Simulation summary

B2O6ScY (R-3), (0001)-plane biaxial strain: +2% by PET-OMat-S (machine-learned potential) -> E(ε) − E(0) 7.713 meV atom⁻¹, mean in-plane normal stress in the tension-positive convention 5.491 GPa
LaC6 (Pm-3m) by DFT (PBEsol) -> wavenumber of the lowest-lying optical phonon at the Brillouin zone centre (negative if imaginary) -693.3 1/cm
titanium molybdenum nitride (TiMoN2) (P-6m2), at 4 GPa by PET-OMAD-S (machine-learned potential) (remark: without LO-TO splitting) -> highest Γ-point phonon frequency 663 1/cm
barium cadmium antimonide (Ba3Cd2Sb4) (C2/m), +1% [010] uniaxial strain by DFT (PBE) -> maximum distance from Ba to its first-shell neighbors 3.828 Å, mean lateral strain ε_lat -0.346 %
Si-XII, (0001)-plane biaxial strain: +2% by DFT (PBEsol) -> wavenumber of the lowest-lying optical phonon at the Brillouin zone centre (negative if imaginary) 126.9 1/cm
tungsten molybdenum sulfide (WMoS4), sheet, biaxially strained in plane by +3% by HSE06@PBE -> EA 4.1 eV
cotunnite-type H2Mg by LDA (VWN) (remark: doubtful: it includes the strain energy of another functional's geometry) -> ΔE relative to the rutile structure 46.70 meV atom⁻¹
Ni-Cu compound Ni3Cu5 (P2/m), (010)-plane biaxial strain: +0.75% by DFT (PBE) -> maximum distance from Ni to its first-shell neighbors 2.575 Å, perpendicular strain ε⊥ along the (010) normal -0.645 %
potassium iron titanium oxide (KFeTi2O6) (P4/mmm) by optB88-vdW -> DOS within ~0.2 eV of EF 0.199 states/eV per atom, spin polarisation near the Fermi level -91.36 %, highest spin magnetic moment among all atomic sites 3.778 μB
layered hexagonal AlN (P63/mmc) by revPBE -> calculated minimum direct band gap 3.497 eV [observed: AlN (F-43m): smallest direct gap 5.93 eV (film, spectroscopic ellipsometry)]
calcium tin oxide (CaSnO2), sheet, biaxially strained in plane by -1.6% by HSE06@PBE -> EA 1.8 eV
zirconium platinum silicide (ZrPtSi4) (Amm2), at 6 GPa by PET-MAD-S 1.6 (machine-learned potential) (remark: doubtful: it relaxed to a cell whose proportions differ from the given one's by over 8%) -> atomic volume 15 Å³ per atom
MgCNi3 (Pm-3m), -0.8% biaxial strain in the (001) plane by DFT (PBEsol) -> DOS within ~0.2 eV of EF 0.853 states/eV per atom, E(ε) − E(0) 1.712 meV atom⁻¹, mean in-plane normal stress in the tension-positive convention -3.262 GPa
MnCo3 (P4/mmm) by PET-OMat-S (machine-learned potential) -> polycrystalline shear modulus in the Voigt-Reuss-Hill approximation 74.17 GPa, Hill-averaged Young's modulus 190.8 GPa, c11 194.7 GPa, c12 128.6 GPa, c13 125.1 GPa, c33 189.6 GPa
AuPbO2 (P63/mmc), +1.6% uniaxial strain along [0001] by DFT (PBE) -> atomic volume 19 Å³ per atom
cadmium zinc oxide (CdZn5O6) (P3m1) by DFT (PBE) -> formation energy per atom -1.3 eV/atom
Cd2SSe (R3m), (0001)-plane biaxial strain: -3% by SevenNet-l3i5+D3(BJ) (machine-learned potential) -> E(ε) − E(0) 12.00 meV atom⁻¹, mean in-plane normal stress in the tension-positive convention -2.400 GPa
Al3As3GaP (R3m) by PET-MAD-S 1.6+D3(BJ) (machine-learned potential) -> atomic volume 22 Å³ per atom
niobium tungsten sulfide (NbW3S8) (Imm2), (010)-plane biaxial strain: -2% by r2SCAN+D3(BJ) -> DOS within ~0.4 eV of EF 0.256 states/eV per atom, E(ε) − E(0) 14.26 meV atom⁻¹, mean in-plane normal stress in the tension-positive convention -6.342 GPa
titanium tin sulfide (TiSnS4) (P-3m1), (0001)-plane biaxial strain: +1.6% by PBE+D3(BJ) -> lattice parameter along the a axis 3.587 Å, c 11.20 Å, theoretical density 3.921 g/cm³, average nearest-neighbour interatomic distance 2.511 Å, shortest Ti–neighbor distance in the first coordination shell 2.463 Å, maximum distance from Ti to its first-shell neighbors 2.463 Å
cobalt platinum silicide (Co3PtSi4) (R3), sheared by +3.38% between the [11-20] and [0001] axes by DFT (PBE) -> DOS within ~0.2 eV of EF 0.431 states/eV per atom, E(ε) − E(0) 3.312 meV atom⁻¹, shear stress σs 2.624 GPa
talmessite (As2Ca2H4MgO10) by MACE-MPA-0 (machine-learned potential) -> wavenumber of the lowest-lying optical phonon at the Brillouin zone centre (negative if imaginary) 88.89 1/cm
AsBaCdF (P4/nmm), +2% [001] uniaxial strain by rev-vdW-DF2 -> atomic volume 24 Å³ per atom
yttrium gallium nitride (YGaN2) (P3m1) by DFT-LDA (remark: without LO-TO splitting) -> highest Γ-point phonon frequency 651 1/cm
lutetium silver fluoride (LuAgF4) (R-3m) by optB88-vdW -> atomic volume 14 Å³ per atom
lead hafnium titanium oxide (Pb3HfTi2O9) (P-3m1) by SevenNet-l3i5 (machine-learned potential) -> atomic volume 13 Å³ per atom
copper indium telluride (CuInTe2) (C2/m) by PET-MAD-S 1.6 (machine-learned potential) -> atomic volume 25 Å³ per atom [observed: CuInTe2 (I-42d): volume 29.33 Å³/atom (diffraction)]
gallium oxide (Ga2O3) (P-3m1) by DFT (PBE) -> atomic volume 12 Å³ per atom [observed: Ga2O3 (C2/m): volume 10.44 Å³/atom (273 K, diffraction)]
H2Se (P42nm) by DFT-LDA -> atomic volume 14 Å³ per atom
C4GeSi3 (Pmm2) by PBE0 -> calculated minimum direct band gap 3.167 eV
As3In4P (Cmm2), under biaxial strain of +3.6% in the (100) plane, other dimensions fixed by DFT (PBE) -> E(ε) − E(0) 25.69 meV atom⁻¹, mean in-plane normal stress in the tension-positive convention 3.690 GPa
C2NbSi (P-4m2) by DFT (PBE) -> DOS within ~0.2 eV of EF 0.665 states/eV per atom, average Fermi velocity 3.416 10⁵ m/s, ħω_p (directional average) 4.549 eV, free-carrier plasma energy in the ab plane 4.895 eV, unscreened plasma frequency along c 3.762 eV, product of resistivity and electron mean free path, averaged over directions 10.02 10⁻¹⁶ Ω m²